PBEsol run on kyanite (Al2SiO5) [P-1, #2] (remark: doubtful: it includes the strain energy of another functional's geometry) finished: formation energy = -3.05 eV atom⁻¹ [experiment: formation enthalpy -2590 kJ/mol, or -3.36 eV/atom (298.15 K, solution calorimetry and heat capacities)]
rev-vdW-DF2 run on orthorhombic HgB2CSi [Pmn2_1, #31] finished: formation energy = 0.47 eV atom⁻¹
LDA run on orthorhombic GaCrS2Br2 [Pmm2, #25] (remark: doubtful: it includes the strain energy of another functional's geometry) finished: formation energy = -0.92 eV atom⁻¹
PBE run on cubic TiTaBa2O6 [Fm-3m, #225] finished: formation energy = -3.06 eV atom⁻¹
LDA run on rhombohedral GaAl2InSe6 [R3, #146] finished: formation energy = -0.63 eV atom⁻¹
PBE run on hexagonal Hf3As2S3 [P-62m, #189] finished: formation energy = -1.09 eV atom⁻¹
MACE-MPA-0 (machine-learned potential) run on WSSe, isolated sheet finished: formation energy = -0.42 eV atom⁻¹
SevenNet-0 (machine-learned potential) run on monoclinic Cd4SSeTe2 [C2/m, #12] finished: formation energy = -0.38 eV atom⁻¹
PBE run on In2Ga2AsP3 [R3m] finished: formation energy = -0.27 eV atom⁻¹
r2SCAN run on cubic ordered NaBr0.75Cl0.25 [Pm-3m, #221] finished: formation energy = -1.95 eV atom⁻¹
PBE run on ZrPtSe4, sheet finished: formation energy = -0.78 eV atom⁻¹
AM05 run on hexagonal WN [P6_3/mmc, #194] (remark: doubtful: it includes the strain energy of another functional's geometry) finished: formation energy = -0.49 eV atom⁻¹ [experiment: WN (phase not stated): formation enthalpy -24 kJ/mol]
PET-OMat-S (machine-learned potential) run on monoclinic Ga4NPAs2 [Cm, #8] finished: formation energy = -0.25 eV atom⁻¹
SevenNet-l3i5 (machine-learned potential) run on rhombohedral GaAg4Mn2Si [R-3m, #166] finished: formation energy = 0.12 eV atom⁻¹
PBEsol run on Sn3CO8 [C2] finished: formation energy = -1.43 eV atom⁻¹
PBEsol run on tetragonal GeSb2Te4 [I-4m2, #119] finished: formation energy = -0.01 eV atom⁻¹ [experiment: GeSb2Te4 (phase not stated): formation enthalpy -92 kJ/mol]
PBEsol run on LuTaO4 [P-4m2] (remark: doubtful: it includes the strain energy of another functional's geometry) finished: formation energy = -3.18 eV atom⁻¹
revPBE run on rhombohedral Sn2CuAuNi4 [R-3m, #166] finished: formation energy = -0.07 eV atom⁻¹
r2SCAN+rVV10 run on BiSbTe2 [P3m1] finished: formation energy = -0.16 eV atom⁻¹
PBE+D3(BJ) run on BiSbTe [P3m1] finished: formation energy = -0.09 eV atom⁻¹
PET-OMat-S (machine-learned potential) run on monoclinic Sn2Cd3Pt3 [Pm, #6] finished: formation energy = -0.29 eV atom⁻¹
r2SCAN run on orthorhombic Cu6WTi [Pmm2, #25] finished: formation energy = 0.15 eV atom⁻¹
r2SCAN run on trigonal AlGaAsSb [P3m1, #156] finished: formation energy = -0.37 eV atom⁻¹
RPBE run on monoclinic PtVSe4 [C2/m, #12] (remark: doubtful: it includes the strain energy of another functional's geometry) finished: formation energy = -0.36 eV atom⁻¹
PBE run on orthorhombic Fe2V4LuSi6 [Immm, #71] finished: formation energy = -0.46 eV atom⁻¹
vdW-DF2 run on orthorhombic ordered Hf0.25Zr0.75Se2 [Cmmm, #65] (remark: doubtful: it includes the strain energy of another functional's geometry) finished: formation energy = -0.89 eV atom⁻¹
vdW-DF-cx run on IrCo7 [Fmmm] finished: formation energy = 0.04 eV atom⁻¹
MACE-MPA-0+D3(BJ) (machine-learned potential) run on ordered W0.5Mo0.5Te2, isolated sheet finished: formation energy = -0.05 eV atom⁻¹
PBE run on L10 MnPd [P4/mmm] (remark: doubtful) finished: formation energy = -0.28 eV atom⁻¹
r2SCAN+D3(BJ) run on monoclinic SnK2GeI6 [Pm, #6] (remark: doubtful: it includes the strain energy of another functional's geometry) finished: formation energy = -1.14 eV atom⁻¹
LDA run on β-GaLiO2 finished: formation energy = -2.23 eV atom⁻¹
MS2 run on tetragonal Mo2NaO4 [I4_1/amd, #141] (remark: doubtful: it includes the strain energy of another functional's geometry) finished: formation energy = -1.75 eV atom⁻¹